Na4 O4 Sn1 in P1̄ / HSE / theoretical band-gap energy 3.77 eV
BiCuSBr2 in Cmcm, no spin / r2SCAN+rVV10 / formation enthalpy -0.53 eV/atom
RbNiO2 in C2/m / r²SCAN / formation enthalpy -1.12 eV/atom
Mn1 O4 Sn1 in P2₁2₁2 / r2SCAN+U / density ρ 6.26 g/cm3
Sn in C222₁ / r²SCAN / formation enthalpy 0.05 eV/atom [experiment: Sn (grey, Fd-3m): formation enthalpy = -2.1 kJ/mol (relative to white Sn)]
Br8 K3 Na3 Tl2 in R3̄m / r2SCAN+rVV10 / Tl s-orbital contribution to the top of the valence band 40 %
P-AuBr / HSE / theoretical direct band gap 2.59 eV
Cr1 Mn2 Rb2 S4 in Ima2 / r²SCAN / theoretical direct band gap 0.67 eV
Co1 Na2 O3 in Cmc2₁ / r²SCAN / formation enthalpy -1.45 eV/atom
Pt2 Sr1 Y1 in Cmcm / GGA-PBE / volume per atom 24.8 Å³/atom
D019 Ti3Sn in P63/mmc / GGA-PBE / magnetic moment per atom 0.00 μB per atom
Cu1 O7 V3 in C2 / GGA-PBE / formation enthalpy -2.06 eV/atom
Cl2 N2 Ti1 Zr1 in P2₁/m, treated as non-magnetic / r2SCAN+rVV10 / volume per atom 18.3 Å³/atom
KNaBa2F6 in Fm-3m / HSE / theoretical direct band gap 7.54 eV
Li2ZrTeO6 in R3 / r2SCAN+rVV10 / magnetic moment per atom 0.00 μB per atom
Ca5 N6 V2 in C2/m / r2SCAN+rVV10 / formation enthalpy -1.34 eV/atom
Ta3NbS2 in P4mm / r2SCAN+rVV10 / magnetic moment per atom 0.00 μB per atom
In1 Y3 in Pm3̄m / r²SCAN / bulk modulus 49 GPa
Gd1 O6 Ra2 W1 in Cmc2₁ / r2SCAN+U / density ρ 9.16 g/cm3 / signed distance to the hull of all other phases (positive above) 45 meV per atom
Al2 Mg1 S4 in Pmn2₁ / r²SCAN / theoretical band-gap energy 3.70 eV [experiment: Al2 Mg1 S4 (Pnma): band gap = 4.33 eV (single crystal, 13 K, optical absorption)]
As4 Ca1 Ga4 in P3̄m1 / GGA-PBE / formation enthalpy -0.49 eV/atom
Lu1 Na1 Te2 in R3̄m / HSE06 with spin-orbit coupling / theoretical band-gap energy 1.53 eV
Au7 Na11 Pt2 in Cm / r²SCAN / volume per atom 20.9 Å³/atom
Y3Au4Ge4 in Immm / r²SCAN / formation enthalpy -0.72 eV/atom
Be1 Pt2 Si1 Ti2 in Pmc2₁, treated as non-magnetic / r2SCAN+rVV10 / density ρ 10.40 g/cm3 / cohesive energy Ec 6.06 eV/atom / N(EF) 0.633 per eV per atom
Au1 Ba1 Cd1 in P6₃/mmc / r²SCAN / magnetic moment per atom 0.00 μB per atom
Cd1 H2 I1 N1 in Pmm2 / HSE / theoretical band-gap energy 2.61 eV
AlMoO4 in P-1 / r²SCAN / formation enthalpy -2.57 eV/atom
Au1 Na1 Pd1 in Imma / r²SCAN / density ρ 9.52 g/cm3 / cohesive energy Ec 3.21 eV/atom / N(EF) 0.38 per eV per atom
NbV2 in Fd-3m, (311) surface / r²SCAN / surface energy γ 2.70 J/m2
CuCrO3 in Pnma / r2SCAN+U / volume per atom 9.2 Å³/atom
O5 Ta2 in P6/mmm / r²SCAN / formation enthalpy -2.95 eV/atom [experiment: O5 Ta2 (phase not stated): formation enthalpy = -2100 kJ/mol (298 K)]